Computed values

MgHf3N [#63] was studied in r2SCAN meta-GGA, where its magnetic moment equals 0.00 Bohr magnetons per atom.
Fe3Pt4Cu [#123] was studied in r2SCAN meta-GGA, where its magnetic moment equals 1.42 Bohr magnetons per atom.
Within r2SCAN meta-GGA, NbNi4P2 [P42/mnm] is found to have a magnetic moment of 0.00 Bohr magnetons per atom.
BaMg2 [P63/mmc] was studied in r2SCAN meta-GGA, where its magnetic moment equals 0.00 Bohr magnetons per atom.
Within r2SCAN meta-GGA, weberite Pb2Sb2O7 [#46] is found to have a magnetic moment of 0.00 Bohr magnetons per atom.
Within r2SCAN+U, GdFeO3 [#62] (remark: the magnetic order is undecided) is found to have a magnetic moment of 0.00 Bohr magnetons per atom. Experimentally, it has a saturation moment per atom of 0.0098 μB (orthoferrite, in a saturating field, weak ferromagnetic moment of canted antiferromagnet).
Within r2SCAN meta-GGA, BiU2N2 [#139] is found to have a magnetic moment of 0.61 Bohr magnetons per atom.
Within HSE06+D3, NaSbS2 [C2/m] is found to have a magnetic moment of 0.00 Bohr magnetons per atom.
Mn2VAl [#225] was studied in r2SCAN meta-GGA, where its magnetic moment equals 1.04 Bohr magnetons per atom. Experimentally, it has a saturation moment per atom of 0.475 μB (4.2 K, magnetisation).
CaTa2N3 [#193] was studied in r2SCAN meta-GGA, where its magnetic moment equals 0.00 Bohr magnetons per atom.
NaPd2Te3 [#164] was studied in r2SCAN meta-GGA, where its magnetic moment equals 0.00 Bohr magnetons per atom.
Within HSE06+D3, LaSI [#61] is found to have a magnetic moment of 0.00 Bohr magnetons per atom.
NaGaTe2 [#140] was studied in r2SCANh, where its magnetic moment equals 0.00 Bohr magnetons per atom.
Within r2SCAN+U, Mg6FeO8 [#225] is found to have a magnetic moment of 0.00 Bohr magnetons per atom.
CoNiCuGe2 [#156] was studied in r2SCAN meta-GGA, where its magnetic moment equals 0.00 Bohr magnetons per atom.
Fe2P-type Pt2Ge was studied in r2SCAN meta-GGA, where its magnetic moment equals 0.00 Bohr magnetons per atom.